When orthorhombic tungsten phosphide is calculated with DFT-PBEsol, the average DOS within approximately ±0.2 eV of the Fermi level is 0.402 states/eV per atom, the Hill shear modulus is 132.2 GPa, the E_VRH is 335.9 GPa, the Poisson's ratio (Voigt–Reuss–Hill average) is 0.270, the longitudinal sound speed in the polycrystalline material is 5.796 km/s and the polycrystalline transverse sound velocity is 3.253 km/s.
We ran DFT-HSE06 on orthorhombic Fe4Pt3Ni in Pmmm and found that its magnetic moment is 1.9 μB/atom.
When monoclinic LiY2RuO6 in C2/m is calculated with TASK, the magnetic moment is 0.3 μB/atom.
We ran DFT-r2SCAN on hexagonal ordered Si0.5Ge0.5 in P-6m2 (remark: without LO-TO splitting) and found that its highest optical phonon frequency at Γ is 469 cm^-1. As measured, Si0.5Ge0.5 (diamond-type random alloy, Fd-3m) has a highest zone-centre phonon of 490 cm⁻¹ (film, 300 K, Raman scattering).
When ScWB2 in Amm2 is calculated with PET-OMat-S (machine-learned potential), the minimum optical phonon frequency ω_min at the Γ point (imaginary modes negative) is 240.0 cm^-1.
We ran DFT-r2SCAN on GaAlAs2 in C2/m (on the lattice of GaAlP2) and found that its nearest-neighbor distance averaged over all atoms is 2.372 Å and its ⟨d_NN⟩ (As site, 4-fold coordination) is 2.374 Å.
When BaSrRhGe in R3m (-3% biaxial strain in the (0001) plane) is calculated with PET-OMat-S (machine-learned potential), the mean atomic volume is 34 Å³ per atom.
We ran MACE-MPA-0 (machine-learned potential) on monoclinic Co2PdNi3 in P2/m and found that its formation energy is 0.0 eV per atom.
We ran DFT-HSE06 on rhombohedral Sr2AgO2Br in R-3m and found that its theoretical minimum direct band gap is 4.404 eV and its median of the optical transition energies is 9.008 eV.
When rock-salt InSb in Fm-3m (at 1 GPa) is calculated with DFT-HSE06, the average DOS within approximately ±0.2 eV of the Fermi level is 0.520 states/eV per atom and the average v_F is 11.55 10⁵ m/s.
When rhombohedral ordered Sb2S0.5Se1.5Te in R3m (-3% (0001) biaxial strain, out-of-plane dimension fixed) is calculated with HSE06+D3, the theoretical E_gap is 0.5 eV.
When γ-molybdenum monocarbide is calculated with DFT-PBEsol, the θ_D from the mean sound velocity is 818.5 K. Experimentally, MoC (phase not stated) has a Debye temperature of 620 K.
We ran DFT-r2SCAN on Cu3Pt2Ni in P3m1 and found that its mass density is 13.64 g cm⁻³, its nearest-neighbor distance averaged over all atoms is 2.579 Å, its a-axis lattice constant is 2.663 Å, its cell length c is 12.67 Å and its ⟨d_NN⟩ (Cu site, 12-fold coordination) is 2.629 Å.
When rhombohedral ZnTlN3O6 in R3 (constrained to the CdTlN3O6 lattice) is calculated with DFT-r2SCAN (remark: doubtful), the electron effective mass is 3.75 mₑ.
We ran vdW-DF-C09 on tetragonal LiBa4TaNb2O12 in I4/mmm (remark: doubtful: it includes the strain energy of another functional's geometry) and found that its formation energy is -3.3 eV per atom.
When monoclinic ordered In0.25Al0.5Ga0.25As0.5Sb0.5 in Cm is calculated with B3LYP, the absorption edge at α = 10 μm⁻¹ is 2.698 eV, the reflectivity at 589 nm is 31.38 %, the 589 nm refractive index is 3.539, the k at 589 nm is 0.161, the 193 nm refractive index is 1.389 and the k at 193 nm is 2.833.